DFT results

At the r²SCAN level, the (101) surface plane of cadmium (Cd) (space group No. 139) (13.9 Å thick layer) shows a calculated energy gap of 0.00 eV. In the lab, bulk Cd (P63/mmc) shows a band gap of 0 eV (a metal, no gap). At the HSE06@PBE level, the (100) surface plane of ordered Hf$_{0.5}$Zr$_{0.5}$O$_2$ (space group No. 59) (3.6 Å thick layer) shows a calculated energy gap of 5.50 eV. According to HSE06@PBE, Ge4SSeTe2 (space group Cm) has a calculated energy gap of 0.41 eV. At the PBE level, Li3TlTeSe2 (space group P4/mmm) shows a calculated energy gap of 0.00 eV. At the rev-vdW-DF2 level, the (11$\bar{2}$0) surface plane of Ge4 Si1 Sn1 (space group No. 156) (H-capped slab of thickness 8.3 Å) shows a calculated energy gap of 0.83 eV. At the PBE level, the (100) surface of Pt4GeSi (space group C2/m) (10.0 Å film) shows a calculated energy gap of 0.00 eV. At the HSE06 level, a freestanding sheet of ordered AlTe$_{0.5}$Se$_{0.5}$ (space group No. 160) (number of layers: 2) shows a calculated energy gap of 2.05 eV. At the PBE0 level, a freestanding sheet of ordered In$_{0.5}$Ga$_{0.5}$S$_{0.5}$Se$_{0.5}$ (space group No. 160) (number of layers: 3) shows a calculated energy gap of 2.20 eV. According to PBE0@PBE, SnGeS2Se2 (space group C2) has a calculated energy gap of 3.19 eV. At the PW91 level, ordered HfSn$_{0.5}$Si$_{0.5}$O$_4$ (space group No. 119) shows a calculated energy gap of 3.56 eV. At the HSE03 level, the (001) surface plane of rock-salt ytterbium telluride (6.2 Å thick layer) (remark: 4f levels left out) shows a calculated energy gap of 2.50 eV. Measurements on bulk YbTe (Fm-3m) find a band gap of 1.75 eV (upper end of a quoted experimental range). According to PBE, the (100) surface plane of Ge2 Ni1 Zr1 (space group No. 31) (7.9 Å thick layer) has a calculated energy gap of 0.00 eV. According to PBE+D3(BJ), the (0001) surface plane of α-quartz silica (space group No. 154) (7.3 Å thick layer) has a calculated energy gap of 3.71 eV. As measured, bulk SiO2 (α-quartz, P3121) has a band gap of 8.9 eV. According to HSE06@PBE, the (001) surface plane of rock-salt magnesium sulfide (space group No. 225) (7.8 Å thick layer) has a calculated energy gap of 3.87 eV. At the HSE06+D3(BJ) level, the (110) surface of rock-salt SrTe (space group Fm-3m) (9.5 Å film) shows a calculated energy gap of 2.51 eV. Experiment gives bulk SrTe (Fm-3m) a smallest direct gap of 3.6 eV (optical spectroscopy). At the HSE06@PBE level, F1 H2 Y1 (space group No. 191) shows a calculated energy gap of 2.26 eV.